Simulation summary

## RhAsI [P3m1], sheet, 3 layers
PBE+D3(BJ) results
nearest-neighbor distance averaged over all atoms: 2.558 angstrom
average interlayer distance d: 5.408 angstrom

## GeI2 [R-3m], two-dimensional (2D) nanosheet, 1L
PBE0@PBE results
ionization potential (IP): 6.6 eV

## Mn2CoNiP2 [P21/m]
revPBE results
density of states N(E) averaged over approximately EF ± 0.4 eV: 0.536 states/eV per atom
spin polarization near EF: -43.67 %
maximum local spin moment: 2.488 μ_B

## Y2O2Te [I4/mmm], (100) surface plane, 9.7 Å slab
SevenNet-0 (machine-learned potential) results
surface energy σ: 0.9 J/m²

## CdSnTe3 [R3m], (11-20) surface plane, 8.8 Å slab
PBE+D3(BJ) results
EA: 4.0 eV

## zinc-blende GaBi, (110) surface plane, 6.7 Å slab
MACE-MPA-0 (machine-learned potential) results
surface energy σ: 0.3 J/m²

## In3Ga2AlP6 [P3m1], Pb substituting for Ga (site 1 of 2), 1 in 6
r2SCAN results
unit-cell parameter a: 4.055 angstrom
unit-cell parameter c: 19.81 angstrom
average of the 4 shortest interatomic distances from the doping site: 2.713 angstrom
relative change in volume per atom: 2.389 %

## Sb2Se3 [Pnma], two-dimensional (2D) nanosheet, 1L
HSE06+D3(BJ) results
EA: 4.2 eV
experiment: Sb2Se3 (Pnma): electron affinity 4.15 eV

## Ag3Cl2Br [Immm], (100) surface, 8.0 Å film
HSE06@PBE results
calculated band gap: 2.6 eV

## Hf6NbVN8 [P2/m]
PBEsol results
density: 12.64 g/cc
nearest-neighbor distance averaged over all atoms: 2.201 angstrom
unit-cell parameter a: 5.448 angstrom
b: 3.144 angstrom
unit-cell parameter c: 10.34 angstrom
conventional unit cell angle β: 100.2 °

## wurtzite InN [P63mc], (10-10) surface, 9.2 Å film
PBEsol results
ionization potential (IP): 5.2 eV

## orthorhombic SiSe2 [Ibam], neutral Se interstitial, under +1.5% of biaxial strain in the (100) plane, 36-atom cell
rev-vdW-DF2 results
maximum change in position of a host atom: 0.906 angstrom

## LiCrS2 [C2/m], lead atom occupying a chromium lattice site (PbCr), substituted fraction x = 1/8
PBEsol results
unit-cell parameter a: 5.988 angstrom
b: 3.513 angstrom
unit-cell parameter c: 5.976 angstrom
average of the 6 shortest interatomic distances from the doping site: 2.632 angstrom
relative change in volume per atom: 5.354 %

## 6H-BaTiO3, neutral oxygen-site vacancy (VO) (site 2 of 2), 30-site supercell
PBE0 results
remark: doubtful: the moment doesn't fit the electron count, so bands are partly filled on this k-mesh
calculated largest gap near EF: 2.811 eV
calculated E_gap (HOMO-LUMO): 0.000 eV
total spin moment per cell: 1.5 μ_B
maximum local spin moment: 0.212 μ_B
experiment: undoped BaTiO3 (tetragonal, P4mm): band gap 3.3 eV

## In4NAs3 [R3m]
PBEsol results
density of states N(E) averaged over approximately EF ± 0.2 eV: 0.096 states/eV per atom

## TiTaSi2 [R-3m], (11-20) surface, 5.4 Å film
PBE results
density of states N(E) averaged over approximately EF ± 0.2 eV: 0.924 states/eV per atom

## Li2NiW2O8 [P-1]
revPBE results
calculated largest gap near EF: 1.149 eV
calculated E_gap (HOMO-LUMO): 1.149 eV

## ZrTi2N3 [I4/mmm]
optB88-vdW results
density of states N(E) averaged over approximately EF ± 0.4 eV: 0.400 states/eV per atom

## TiMoSe4 [P-6m2], tantalum atom occupying a molybdenum lattice site (TaMo), substituted fraction x = 1/4
rev-vdW-DF2 results
density of states N(E) averaged over approximately EF ± 0.4 eV: 0.467 states/eV per atom

## sillimanite (Al2SiO5) [Pnma], neutral oxygen-site vacancy (VO) (next to 1 Si), 32-site supercell
HSE06@PBE results
calculated largest gap near EF: 4.961 eV
calculated E_gap (HOMO-LUMO): 4.961 eV
experiment: undoped Al2SiO5 (Pnma): band gap 9.1 eV (single crystal, XPS valence edge plus core-level electron energy loss onset)

## SrZn2AsSb [P3m1], (11-20) surface, 6.5 Å film
r2SCAN results
ionization potential (IP): 4.0 eV

## CrMnAlSb [P21], (001) surface plane, 9.9 Å slab
PBEsol results
density of states N(E) averaged over approximately EF ± 0.2 eV: 0.817 states/eV per atom
spin polarization near EF: -10.48 %
maximum local spin moment: 3.455 μ_B

## Al6As [R-3m]
PBE+D3 results
remark: doubtful: the average over energy may be far from the value at the Fermi level itself, and can even change the other way
density of states N(E) averaged over approximately EF ± 0.4 eV: 0.337 states/eV per atom

## MgZn4SSe4 [R3m], (11-20) surface, 8.0 Å film
HSE06 results
calculated band gap: 3.2 eV

## C [Fmmm], sheet, 5 layers
PBE0 results
work function Φ: 4.4 eV
experiment: C (graphene): work function 4.5 eV (monolayer, undoped)

## NbW2Si6 [C2/m]
PET-OMAD-S (machine-learned potential) results
Voigt–Reuss–Hill shear modulus: 148.3 GPa
polycrystalline Young's modulus (Hill): 355.2 GPa

## Pb2Si [Imm2]
PBE results
enthalpy of formation: 0.4 eV/atom

## orthorhombic Cu2GeSe3 [Imm2], (100) surface plane, 8.1 Å slab
r2SCAN results
work function Φ: 5.2 eV

## Mg4Cr4P4BrCl3 [Imm2]
SevenNet-l3i5 (machine-learned potential) results
enthalpy of formation: -0.5 eV/atom

## BiSb5Se2Te7 [Cm], two-dimensional (2D) nanosheet, 1L
r²SCAN+rVV10 results
reciprocal of the direction-averaged inverse hole effective mass: 0.404 mₑ

## MnZnOTe [P3m1]
SevenNet-l3i5 (machine-learned potential) results
bulk modulus K: 49 GPa

## otavite (CdCO3) [R-3c], B substituting for C, 12.5% B
r2SCAN results
remark: doubtful
total spin moment per cell: 1 μ_B